First-principles data

Crystal; Space group; Case; Method; Remark; Result; experiment
Pt3TeSSe4; #156; substitutional bismuth impurity at the selenium site (site 4 of 4), 1/16 substitution; HSE06+D3(BJ); -; ΔE_sub 0.13 eV; -
YbAgGe; #189; -; MACE-MPA-0 (machine-learned potential); -; cell volume per atom 21.4 Å³/atom; volume 19.81 Å³/atom (diffraction)
Ge3C; #44; (010)-oriented surface, 11.8 Å slab; PBEsol; -; surface energy σ 0.14 J/m2; -
ScZn2Ge; #123; neutral scandium-on-germanium antisite defect, 32-site supercell; r²SCAN+rVV10; -; electronic density of states near the Fermi level (within about 0.4 eV) 0.392 states/eV per atom; -
LaPd4In2; I4/mmm; (101) surface, 4.4 Å film; PBEsol; -; vacuum work function 4.44 eV; -
orthorhombic SiSe2; #72; -; LDA; doubtful: it includes the strain energy of another functional's geometry; formation energy from the elements -0.36 eV atom⁻¹; formation enthalpy -180 kJ/mol (298 K, thermochemical tables)
Ti2S3; #148; substitutional antimony impurity at the sulfur site, 1/18 substitution; TM; doubtful: it includes the strain energy of another functional's geometry; ΔE_sub 2.57 eV; -
Sb4Se3Te3; #71; -; PET-OMAD-S (machine-learned potential); -; cell volume per atom 27.9 Å³/atom; -
Tl2O6BrCl; #160; -; MACE-MPA-0 (machine-learned potential); doubtful: it relaxed to a cell whose proportions differ from the given one's by over 8%; compression modulus 18 GPa; -
Zr4Ir3PtGa2Al2; Imm2; -; r2SCAN; -; cell volume per atom 17.3 Å³/atom; -
Ag2Cu3; -; (101) surface slab, ~8 Å thick, outermost Ag replaced by Ti; r2SCAN; -; computed VBM–CBM gap 0.00 eV; -
ScAlGe; I4/mmm; -; r2SCAN; -; formation energy from the elements -0.64 eV atom⁻¹; -